Simulation summary

β′-MoO3, Sn_Mo (site 1 of 2), 1 in 8 | HSE06 | calculated widest band gap in the vicinity of the Fermi level 2.006 eV | calculated occupied-unoccupied gap 0.000 eV; vs experimental value: undoped MoO3 (Pnma): optical gap = 3.1 eV (commercial sample, approximate, optical absorption edge)
GaAl5P3As3 (space group Pm) | LDA | calculated widest band gap in the vicinity of the Fermi level 1.257 eV | calculated occupied-unoccupied gap 1.257 eV
2H-SnS2, Zr_Sn, 1 in 9 | LDA+SOC | calculated widest band gap in the vicinity of the Fermi level 0.915 eV | calculated occupied-unoccupied gap 0.915 eV; vs experimental value: undoped SnS2 (P-3m1): band gap = 2.14 eV (300 K, optical absorption)
TiS2I2 (space group No. 12) | ωB97X | calculated widest band gap in the vicinity of the Fermi level 6.314 eV | calculated occupied-unoccupied gap 6.314 eV
Cs3CdH5 (space group No. 140), Al_Cd, 1 in 4 | HSE06 | calculated widest band gap in the vicinity of the Fermi level 3.347 eV | calculated occupied-unoccupied gap 0.000 eV
CsCl2 (space group No. 139), V_Cl (q = 0) (6-fold site), 30-atom cell | GW (G₀W₀@r2SCAN) | calculated widest band gap in the vicinity of the Fermi level 3.368 eV | calculated occupied-unoccupied gap 3.368 eV
chalcopyrite CuGaSe2 (space group I-42d) | HSE06 | calculated widest band gap in the vicinity of the Fermi level 1.359 eV | calculated occupied-unoccupied gap 1.359 eV; vs experimental value: band gap = 1.68 eV (chalcopyrite)
LaY2LuO6 (space group No. 146), Zr_Y (site 1 of 2), 1 in 6 | B3LYP | calculated widest band gap in the vicinity of the Fermi level 5.095 eV | net magnetic moment of the simulation cell (spin only) 1 Bohr magnetons | maximum local spin moment 0.255 Bohr magnetons